- orthorhombic ZrSi2O6 [C222]: DFT-PBE D_calc 2.561 g/cc, average nearest-neighbor distance ⟨d_NN⟩ 1.674 Å, a-axis length 5.232 Å, b-axis length 9.969 Å, lattice constant c 6.051 Å, average distance from the Zr site to its 4 nearest neighbors 1.951 Å
- cubic Na2Cd3Te4 [P-43m]: DFT (LDA) D_calc 5.182 g/cc, average nearest-neighbor distance ⟨d_NN⟩ 2.846 Å, a-axis length 6.591 Å, average distance from the Cd site to its 4 nearest neighbors 2.849 Å
- pirquitasite (Ag2ZnSnS4) [I-4]: DFT-PBEsol D_calc 4.921 g/cc, average nearest-neighbor distance ⟨d_NN⟩ 2.382 Å, a-axis length 5.716 Å, lattice constant c 10.91 Å, minimum Sn–neighbor distance d_min 2.429 Å [experiment: density 4.822 g/cm³ (pirquitasite, calculated from X-ray cell, X-ray diffraction), a = 5.786, c = 10.829 Å (pirquitasite, X-ray diffraction)]
- trigonal ordered Na0.5Li0.5S [P-3m1]: DFT-PBEsol D_calc 2.054 g/cc, average nearest-neighbor distance ⟨d_NN⟩ 2.447 Å, a-axis length 4.222 Å, lattice constant c 19.69 Å
- orthorhombic Pb3ZrNb2O9 [Cmmm]: DFT-r2SCAN D_calc 8.421 g/cc, average nearest-neighbor distance ⟨d_NN⟩ 2.197 Å, a-axis length 5.806 Å, b-axis length 17.31 Å, lattice constant c 4.092 Å, average distance from the Nb site to its 6 nearest neighbors 2.029 Å
- hexagonal LiPbSn [P6_3/mmc]: DFT-PBEsol D_calc 7.198 g/cc, average nearest-neighbor distance ⟨d_NN⟩ 3.092 Å, a-axis length 5.279 Å, lattice constant c 6.363 Å, average distance from the Sn site to its 11 nearest neighbors 3.285 Å
- GeTiO4 [P63mc]: DFT-r2SCAN D_calc 2.254 g/cc, average nearest-neighbor distance ⟨d_NN⟩ 1.746 Å, a-axis length 5.774 Å, lattice constant c 9.415 Å, average distance from the Ti site to its 4 nearest neighbors 1.799 Å
- tetragonal ordered Hf0.75Zr0.25O2 [I-42m]: DFT-PBE D_calc 9.197 g/cc, average nearest-neighbor distance ⟨d_NN⟩ 2.075 Å, a-axis length 5.101 Å, lattice constant c 20.95 Å
- body-centered cubic Ag: DFT-PBEsol D_calc 10.68 g/cc, average nearest-neighbor distance ⟨d_NN⟩ 2.793 Å, a-axis length 3.225 Å, average distance from the Ag site to its 8 nearest neighbors 2.793 Å [experiment: Ag (Fm-3m): density 10.5 g/cm³ (pure)]
- rhombohedral In2PN [R3m]: DFT-r2SCAN D_calc 5.587 g/cc, average nearest-neighbor distance ⟨d_NN⟩ 2.275 Å, a-axis length 3.841 Å, lattice constant c 19.16 Å, average distance from the N site to its 4 nearest neighbors 2.266 Å
- cubic La3Al [Pm-3m]: DFT-PBEsol D_calc 6.290 g/cc, average nearest-neighbor distance ⟨d_NN⟩ 3.460 Å, a-axis length 4.893 Å, average distance from the La site to its 12 nearest neighbors 3.460 Å [experiment: density 5.576 g/cm³ (cubic, X-ray density), a = 5.049 Å (single crystal, 40 K, single-crystal X-ray diffraction)]
- hexagonal NbN [P6_3mc]: DFT-PBE D_calc 6.704 g/cc, average nearest-neighbor distance ⟨d_NN⟩ 1.984 Å, a-axis length 3.189 Å, lattice constant c 6.014 Å, minimum Nb–neighbor distance d_min 1.984 Å [experiment: NbN (phase not stated): density 8.4 g/cm³ (298 K)]